DFT results

Sb2 Se1 Te2 (R3m) | HSEsol | calculated minimum direct band gap 0.284 eV [experiment: Sb2 Se1 Te2 (alloy, R-3m): band gap 0.24 eV (300 K, infrared transmission)]
Co1 Pd1 Si4 (P4/mmm), Fe atom occupying a Pd lattice site (FePd), 1 in 4 | PBEsol | electronic density of states near the Fermi level (within about 0.4 eV) 0.300 states/eV per atom
Al2 In1 N4 Sc1 (Pmmm) | r2SCAN | G_Hill 155.3 GPa | Young's modulus (Voigt–Reuss–Hill average) 379.2 GPa | maximum zone-centre phonon frequency ω_max of the modelled cell 737.0 1/cm | Poisson's ratio (Voigt–Reuss–Hill average) 0.221 | polycrystalline P-wave velocity 8.961 km/s | polycrystalline shear wave velocity 5.362 km/s
As1 Fe1 S1 (P21/c), (010) surface plane, 8.4 Å film | MACE-MPA-0 (machine-learned potential) | surface energy σ 1.07 J/m2